Simulation summary

Crystal	Symmetry	System	Method	Remark	Result	experiment
Tl2SeS	Fmmm	-	r2SCAN	-	electronic permittivity by r2SCAN 9.02	-
lithium vanadium oxide (Li4V5O10)	No. 1	neutral O vacancy defect	r2SCAN+U	-	change of the net moment by a vacancy 2 μB	-
cadmium palladium oxide (CdPd3O4)	No. 223	-	r2SCAN	-	volume 11.9 Å³/atom	volume 11.83 Å³/atom (diffraction)
LiGaPo2	I-42d	-	r2SCAN	-	shear modulus 11 GPa; Young's modulus 29 GPa	-
zirconium nickel antimonide (ZrNi15Sb4)	No. 13	-	r2SCAN	-	formation energy -0.14 eV/atom	-
iron cobalt boride (FeCo2B)	No. 62	interstitial F atom	r2SCAN	-	binding energy of one added F atom -0.61 eV; volume that one added F atom takes up 12.6 Å³; change of the cell's net moment with one F atom added 0.85 μB	-
CoRh2Se4	C2/m	-	r2SCAN	-	formation energy -0.44 eV/atom	-
intermetallic Sc2Pd3Sn	No. 164	-	r2SCAN	-	density 8.28 g/cm³; energy above competing phases 10 meV/atom; cohesive energy 4.81 eV/atom; states at Fermi level 0.49 per eV per atom	-
Ag2Ga2TeS3	C2	-	G0W0 with spin-orbit coupling	-	calculated band gap 1.97 eV	-
Ag2HgSeSiTe3	No. 8	-	r2SCAN+rVV10	-	calculated band gap 0.51 eV	-
La4Si2I	R-3m	-	r2SCAN+rVV10	-	calculated band gap 0.00 eV	-
InBF4 (indium(I) tetrafluoroborate)	No. 62	(101) slab	r2SCAN+rVV10	perhaps lowered by a distortion	surface energy 0.15 J/m2	-
(001) intermetallic WIr2 surface	No. 71	-	r2SCAN	-	surface energy 3.09 J/m2	-
intermetallic LaAg4Cd8	No. 139	-	r2SCAN+rVV10	-	bulk modulus 79 GPa	-
(011) intermetallic Ir3Al4 surface	No. 62	-	r2SCAN	-	work function 4.32 eV	-
HfGa	Pbcm	compare: structure	PBEsol against the same structure	-	energy in PBEsol above the lower structure in its try's report 12 meV per atom	-
barium cobalt iron oxide (Ba16Co15FeO48)	No. 1	-	r2SCAN+U	the magnetic order is undecided	net magnetic moment 0.01 μB/atom	-
tantalum iron germanide (Ta2Fe3Ge)	No. 194	-	r2SCAN+rVV10	-	largest atomic moment 2.24 μB; magnetisation 0.00 T; size of the spin polarisation at Fermi level 0.00 %; lead of parallel spins over the best other order -16 meV per magnetic atom	-
AgGe3S8F48	C2/m	-	r2SCAN+rVV10	the magnetic order is undecided	net magnetic moment 0.02 μB/atom	-
Tb2RhAl4Si2	I4/mmm	-	r2SCAN	-	density 5.78 g/cm³; energy above competing phases -23 meV/atom; states at Fermi level 0.26 per eV per atom	-
intermetallic Pd6Al	No. 166	-	r2SCAN+rVV10	-	volume 14.6 Å³/atom	-
Ba15CdO48Ti4Zr12	No. 8	-	r2SCANh	-	volume 14.2 Å³/atom	-
delafossite copper aluminum dioxide	No. 166	interstitial Cd atom	r2SCAN, against HSE06's band edges	-	defect's donor level, below the conduction-band bottom 1.11 eV; defect's deepest level, from the nearer band edge 1.72 eV	-
gallium aluminum nitride (Ga2AlN3)	No. 44	-	PBEsol	-	density 5.21 g/cm³; energy above competing phases 12 meV/atom	-